First-principles data

crystal & symmetry & system & method & result & expt. \\
\hline
Sc3Hg4Si & Immm & - & DFT (r2SCAN) & density 9.16 g/cm³; energy above competing phases 148 meV/atom; cohesive energy 2.66 eV/atom; states at Fermi level 0.48 per eV per atom & - \\
BaSiB$_{2}$O$_{6}$ & P2$_{1}$ & - & DFT (r2SCAN) & energy of formation -2.88 eV/atom & - \\
Ca2Ir7Pt2B6 & C222 & - & DFT (r2SCAN) & volume 13.9 Å³/atom & - \\
RbLiLa2S4 & R-3m & - & hybrid DFT (HSE06) & calculated band gap 3.25 eV & - \\
CsKBe2O3 & Fmm2 & - & DFT (r2SCAN) & energy of formation -2.26 eV/atom & - \\
Cs$_{2}$O & P-62m & - & DFT-PBE & calculated least direct gap 1.08 eV & Cs2O (R-3m): smallest direct gap = 2.2 eV (powder, 4.2 K, optical absorption) \\
KLiSn$_{2}$ & C2/c & treated as non-magnetic & DFT (r2SCAN) & energy of formation -0.26 eV/atom & - \\
YPtCu$_{4}$ & F-43m & - & DFT (r2SCAN) & net moment 0.00 μB/atom & - \\
NaCl-type SrO & - & - & DFT-PBE & bulk modulus 85 GPa & bulk modulus = 89.28 GPa (298 K, isothermal) \\
cubic double perovskite Ba$_{2}$ScTaO$_{6}$ & - & - & DFT-PBE & net moment 0.00 μB/atom & - \\
K$_{4}$Au$_{3}$F$_{13}$ & P4/m & - & DFT (r2SCAN) & net moment 0.00 μB/atom & - \\
SrAlSiN$_{3}$ & Cc & - & DFT-PBE & net moment 0.00 μB/atom & - \\
Sr$_{4}$Fe$_{4}$O$_{11}$ & I4/mmm & - & DFT (r2SCAN) & volume 12.1 Å³/atom & Sr4Fe4O11 (Cmmm): volume = 12.17 Å³/atom (diffraction) \\
MnBr$_{2}$ & Pn-3m & - & r2SCAN+U+rVV10 & net moment 0.00 μB/atom & - \\
La$_{2}$NbReN$_{6}$ & R3 & - & DFT (r2SCAN) & calculated least direct gap 1.45 eV & - \\
Ni$_{9}$O$_{10}$ & P-1 & - & r2SCAN+U & net moment 0.00 μB/atom & - \\
Hf(HPO$_{3}$)$_{2}$ & P-3m1 & - & r2SCAN+rVV10 & net moment 0.00 μB/atom & - \\
Rb$_{3}$NaBe$_{2}$F$_{8}$ & P-3m1 & - & DFT-PBE & net moment 0.00 μB/atom & - \\
Y$_{2}$HgGa$_{3}$ & Fmmm & treated as non-magnetic & DFT (r2SCAN) & energy of formation -0.65 eV/atom & - \\
Co$_{3}$F$_{8}$ & Cmmm & - & r2SCAN+U & density 4.10 g/cm³; energy above competing phases 25 meV/atom & - \\
SrTeO$_{3}$ & R3m & - & hybrid DFT (HSE06) & calculated band gap 2.31 eV & - \\
Cs2NiI6 & P63mc & - & hybrid DFT (HSE06) & calculated band gap 0.75 eV & - \\
La$_{2}$MnGaO$_{6}$ & P2$_{1}$/c & - & r2SCAN+U+rVV10 & calculated least direct gap 1.15 eV & - \\
LuNi$_{2}$Sn$_{2}$ & P2$_{1}$/m & - & DFT (r2SCAN) & energy of formation -0.41 eV/atom & - \\